Q: What does r2SCAN+rVV10 give for NaN4 (I41/amd)?
A: The E_f is -0.13 eV/atom.

Q: What does r²SCAN give for trigonal Co2Ga3 (P-3m1, #164)?
A: The K0 is 141 GPa.

Q: What does r²SCAN give for a monoclinic Sr24MnNbW6N32(001) slab (Cm, #8) (non-spin-polarized)?
A: The γ_surf is 0.75 J m⁻².

Measurements on MnS (Fm-3m) find a volume of 17.82 Å³/atom (diffraction).
Q: What does HSE06 give for alpha-MnS (Fm-3m)?
A: The V/N is 17.6 Å3/atom.

Task: estimate the G0W0 with spin-orbit coupling result for orthorhombic Zn6In5GaAs6Te6 (Pmm2, #25).
Answer: computed bandgap 1.14 eV

Q: What does r²SCAN give for tetragonal BaGeAs2 (I-42d, #122)?
A: The V/N is 28.5 Å3/atom.

Task: estimate the RPBE result for the (110) surface of Ni2ZnGe (Fm-3m) (slab: large) (remark: relaxed again to a volume 8% larger than its try's).
Answer: RPBE-calculated carbon adsorption energy ΔE_C* 2.99 eV, adsorption energy of CH3 calculated with the RPBE functional 1.25 eV and DFT-RPBE adsorption energy of atomic carbon minus that of CH3 1.74 eV

Q: What does the study of a defect (r2SCAN, against HSE06's band edges, with one trapped carrier's self-interaction removed) give for a Be_Al center in orthorhombic ordered Ga0.5Al0.5N (Pmc21, #26)?
A: The formation energy of the dopant with the Fermi level at midgap is 1.23 eV.

Task: estimate the HSE06 result for orthorhombic LiCdAlP2 (I212121, #24).
Answer: computed smallest direct band-gap energy Eg,dir 2.10 eV

Q: What does r2SCAN+rVV10 give for trigonal CaMgS2 (P3m1, #156)?
A: The depth of the in-gap state of the self-trapped hole is 0.98 eV and the EST(h⁺) is 0.33 eV.

Q: What does vdW-DF-cx give for rhombohedral Er3O3SeCl (R-3m, #166)?
A: The E_exf per unit area is 14.4 meV/Å^2.

Q: What does r²SCAN give for cubic LiYGe (F-43m, #216)?
A: The V/N is 23.9 Å3/atom.

Task: estimate the r²SCAN result for hexagonal Ti8AlB18 (P6/mmm, #191).
Answer: V/N 8.5 Å3/atom

Task: estimate the r²SCAN result for cubic Ba6Mg19Al4 (F-43m, #216).
Answer: shear modulus G 18 GPa and Young's modulus E 44 GPa

Task: estimate the r2SCAN+rVV10 result for Co3TeO8 (R-3m).
Answer: crystallographic density Dx 5.69 g/cm^3, decomposition energy ΔEd (compound minus competing phases) 93 meV/atom, cohesion energy 4.50 eV/atom and density of states at the Fermi level 0.06 per eV per atom

Task: estimate the r²SCAN result for a hexagonal YCo3B2(20-21) slab (P6/mmm, #191).
Answer: γ_surf 2.40 J m⁻²

Q: What does r²SCAN give for Y2Cd5O8 (Immm)?
A: The shear modulus G is 50 GPa and the Young's modulus E is 132 GPa.

Q: What does r²SCAN give for a trigonal Sr7ZnIr16O48(0001) slab (P31m, #157)?
A: The γ_surf is 0.63 J m⁻².

Q: What does r²SCAN give for monoclinic W3Te2Se4 (Cm, #8)?
A: The magnetic moment is 0.00 μB per atom.

In the lab, HfGa (Pbcm) shows a volume of 18.35 Å³/atom (diffraction).
Q: What does r²SCAN give for orthorhombic HfGa (Cmcm, #63)?
A: The V/N is 18.4 Å3/atom.

Q: What does r²SCAN give for the (121) surface of Y3Pd3Ga8 (Immm)?
A: The workfunction is 4.11 eV.

As measured, Cu2ZnSiTe4 (stannite, I-42m) has a density of 5.77 g/cm³ (300 K, X-ray).
Q: What does r2SCAN+rVV10 give for Cu2ZnSiTe4 (I-4)?
A: The crystallographic density Dx is 5.79 g/cm^3, the decomposition energy ΔEd (compound minus competing phases) is 8 meV/atom and the cohesion energy is 3.29 eV/atom.

Q: What does HSE06 give for YCuSe2 (P3m1)?
A: The computed smallest direct band-gap energy Eg,dir is 2.50 eV.

Task: estimate the r²SCAN result for an orthorhombic MgPt3O6(021) slab (Cmmm, #65).
Answer: valence band maximum below the vacuum level 5.97 eV

Task: estimate the r²SCAN result for Ti7Pd11In2 (P4/mmm).
Answer: computed bandgap 0.00 eV

Q: What does r²SCAN give for tetragonal Rb2MgAlGe2 (P-4m2, #115)?
A: The K0 is 18 GPa.

Task: estimate the r²SCAN result for Er2OsPd (Fm-3m).
Answer: V/N 19.5 Å3/atom

Task: estimate the r²SCAN result for an orthorhombic CsRbCuAs(100) slab (Pmn21, #31).
Answer: γ_surf 0.15 J m⁻²

Q: What does r²SCAN give for monoclinic Hf3NbSi4As4 (C2/m, #12)?
A: The E_f is -0.72 eV/atom.

Q: What does PBEsol give for orthorhombic Mn3WN4 (Pmn21, #31) (compare: mixture)?
A: The PBEsol equilibrium volume is 9.90 Å3/atom, the energy of formation ΔEf (GGA-PBEsol) is -0.327 eV/atom and the maximum local magnetic moment (PBEsol) is 1.48 μB.

Task: estimate the r²SCAN result for a cubic AcCoSi(100) slab (P213, #198) (non-spin-polarized).
Answer: workfunction 3.17 eV

Q: What does r²SCAN give for orthorhombic ZnB6N6 (Pmm2, #25)?
A: The V/N is 11.1 Å3/atom.